Formula, Space group, Case, Method, Result, measured
Sr4Zn3Si3O13, No. 218, (110) facet, DFT-r2SCAN, surface energy σ 0.72 J m-2, -
cubic SrVO3, -, -, r2SCAN+rVV10, atomic volume 11.2 A^3/atom, volume = 11.32 Å³/atom (diffraction)
SrLaGaZrO6, P21, -, HSEsol, calculated E_gap 6.31 eV, -
Hf9C4N6, No. 15, -, DFT-r2SCAN, crystal density 12.17 g/cm^3; energy relative to competing phases 26 meV atom⁻¹; crystal binding energy relative to isolated atoms 7.71 eV per atom; density of states at the Fermi level 0.12 per eV per atom, -